At the optB88-vdW level, hexagonal Ir3V (space group P63/mmc) shows a volume of 14 Å³/atom. In the lab, Ir3V (Pm-3m) shows a volume of 13.85 Å³/atom (diffraction).
According to PET-OMAD-S (machine-learned potential), trigonal Sn3Cd3S2Se4 (space group P-3m1) has a volume of 23 Å³/atom.
At the HSEsol level, alpha-ThSi2-type LaGe2 (+1.5% [001] uniaxial strain) shows a volume of 23 Å³/atom.
According to GGA-PBEsol, CaMg5P4 (space group P-3m1) has a volume of 20 Å³/atom.
According to GGA-PBEsol, trigonal Cd2Pd (space group P-3m1) has a volume of 18 Å³/atom.
At the CHGNet 0.3.0 (machine-learned potential) level, monoclinic ordered SnSe0.75S0.25 (space group Cm) shows a volume of 33 Å³/atom.
According to SCAN, GaAlN2 (space group P4/nmm) (at 5 GPa) has a volume of 9 Å³/atom.
At the r2SCAN+D3(BJ) level, trigonal V2TiS3Se3 (space group P3m1) shows a volume of 19 Å³/atom.
At the PET-MAD-S 1.6 (machine-learned potential) level, cubic NbAlBa2O6 (space group Fm-3m) (pressurized to 6 GPa) shows a volume of 12 Å³/atom.
At the PET-OMat-S (machine-learned potential) level, SbRuF6 (space group R-3) shows a volume of 16 Å³/atom.
According to HSE03, orthorhombic InLi4La (space group Cmmm) has a volume of 23 Å³/atom.
According to PET-OMat-S (machine-learned potential), tetragonal Al2AgNiRu (space group I4mm) has a volume of 14 Å³/atom.
At the HSE06 level, rhombohedral Pb5SSeTe3 (space group R3m) shows a volume of 32 Å³/atom.
At the r2SCAN+rVV10 level, orthorhombic PdIrGeSi (space group Pmn21) shows a volume of 15 Å³/atom.
At the r2SCAN+D3(BJ) level, monoclinic ScGaLi2O4 (space group P2/m) shows a volume of 9 Å³/atom.
At the HSE06 level, B11 AuTi (space group P4/nmm) (+0.8% [001] uniaxial strain) shows a volume of 17 Å³/atom. In the lab, unstrained AuTi (Pm-3m) shows a volume of 17.23 Å³/atom (diffraction).